DFT results

P$_3$Ta$_2$ in P$\bar{6}$m2 (constrained to the Mo$_2$P$_3$ lattice) was studied in optPBE-vdW (remark: without LO-TO splitting), where its maximum zone-center phonon frequency (no LO-TO splitting) equals 612 1/cm. Within rVV10, tin monotelluride (SnTe) in R$\bar{3}$m (constrained to the PtTe lattice) (remark: without LO-TO splitting) is found to have a maximum zone-center phonon frequency (no LO-TO splitting) of 189 1/cm. Al$_2$Bi$_3$Ga in Pmn2$_1$ was studied in DFT-r2SCAN (remark: without LO-TO splitting), where its maximum zone-center phonon frequency (no LO-TO splitting) equals 305 1/cm. Sb$_2$Sc$_3$Se in Immm was studied in DFT-r2SCAN (remark: without LO-TO splitting), where its maximum zone-center phonon frequency (no LO-TO splitting) equals 241 1/cm. ordered In$_{0.4}$Ga$_{0.6}$P$_{0.2}$As$_{0.8}$ in R3m was studied in SG4 (remark: without LO-TO splitting), where its maximum zone-center phonon frequency (no LO-TO splitting) equals 353 1/cm. Si$_3$Te$_4$ in R$\bar{3}$m was studied in rVV10 (remark: without LO-TO splitting), where its maximum zone-center phonon frequency (no LO-TO splitting) equals 292 1/cm. ScAl2N3 in I-4m2 (at 5 GPa) was studied in PET-OMAD-S (machine-learned potential) (remark: without LO-TO splitting), where its maximum zone-center phonon frequency (no LO-TO splitting) equals 758 1/cm. AuInMg in F$\bar{4}$3m was studied in SOGGA (remark: without LO-TO splitting), where its maximum zone-center phonon frequency (no LO-TO splitting) equals 214 1/cm. AgVZn$_2$ in P4/mmm was studied in DFT-PBEsol (remark: without LO-TO splitting), where its maximum zone-center phonon frequency (no LO-TO splitting) equals 246 1/cm. Within DFT-PBEsol, indium(III) nitride (InN) in F$\bar{4}$3m (biaxially strained by -2.4% in the (001) plane) (remark: without LO-TO splitting) is found to have a maximum zone-center phonon frequency (no LO-TO splitting) of 481 1/cm. In the lab, InN (F-43m) shows a highest zone-centre phonon of 457 cm⁻¹ (film, Raman scattering). Within DFT-PBEsol, ordered InGa$_{0.5}$Al$_{0.5}$O$_3$ in P$\bar{6}$m2 (P = 5 GPa) (remark: without LO-TO splitting) is found to have a maximum zone-center phonon frequency (no LO-TO splitting) of 746 1/cm. cesium tin triiodide (CsSnI$_3$) in I4/mcm was studied in DFT-PBEsol (remark: without LO-TO splitting), where its maximum zone-center phonon frequency (no LO-TO splitting) equals 114 1/cm. Within DFT-HSE06, MgZrPd2 in Fm-3m (remark: without LO-TO splitting) is found to have a maximum zone-center phonon frequency (no LO-TO splitting) of 261 1/cm. Within MACE-MPA-0 (machine-learned potential), AgInTiZr in P4mm (remark: without LO-TO splitting) is found to have a maximum zone-center phonon frequency (no LO-TO splitting) of 204 1/cm. Y2ZnGeN4 in I-4 was studied in DFT (LDA) (remark: without LO-TO splitting), where its maximum zone-center phonon frequency (no LO-TO splitting) equals 679 1/cm. Al$_2$CuNiPt$_2$Ti$_2$ in P$\bar{4}$m2 was studied in DFT-r2SCAN (remark: without LO-TO splitting), where its maximum zone-center phonon frequency (no LO-TO splitting) equals 337 1/cm. Within SevenNet-0 (machine-learned potential), HfMoRhZr in P4mm (remark: without LO-TO splitting) is found to have a maximum zone-center phonon frequency (no LO-TO splitting) of 168 1/cm. vanadium hemicarbide (V$_2$C) in R$\bar{3}$m was studied in PET-OMAD-S (machine-learned potential) (remark: without LO-TO splitting), where its maximum zone-center phonon frequency (no LO-TO splitting) equals 786 1/cm. ZnO in P3m1 (+2.4% biaxial strain in the (0001) plane, other dimensions held) was studied in DFT-HSE06 (remark: without LO-TO splitting), where its maximum zone-center phonon frequency (no LO-TO splitting) equals 543 1/cm. In experiments on ZnO (P63mc), the highest zone-centre phonon is 552 cm⁻¹ (the silent B1 mode, at 10 K, by inelastic neutron scattering, on a single crystal). Within DFT-PBEsol, Al$_2$STe$_2$ in Imm2 (remark: without LO-TO splitting) is found to have a maximum zone-center phonon frequency (no LO-TO splitting) of 460 1/cm. Within r2SCAN+D3(BJ), MoS$_5$SeW$_2$ in Cm (remark: without LO-TO splitting) is found to have a maximum zone-center phonon frequency (no LO-TO splitting) of 444 1/cm. Within DFT-PBEsol, BiF$_8$Na$_5$ in C2/m (remark: doubtful: it relaxed to a cell whose proportions differ from the given one's by over 8%; without LO-TO splitting) is found to have a maximum zone-center phonon frequency (no LO-TO splitting) of 429 1/cm. Within DFT-PBEsol, CaLi$_2$O$_4$Ti in I$\bar{4}$2m (remark: without LO-TO splitting) is found to have a maximum zone-center phonon frequency (no LO-TO splitting) of 708 1/cm. Within MACE-MPA-0+D3(BJ) (machine-learned potential), MgHg2Zn3S6 in P3m1 (remark: without LO-TO splitting) is found to have a maximum zone-center phonon frequency (no LO-TO splitting) of 359 1/cm.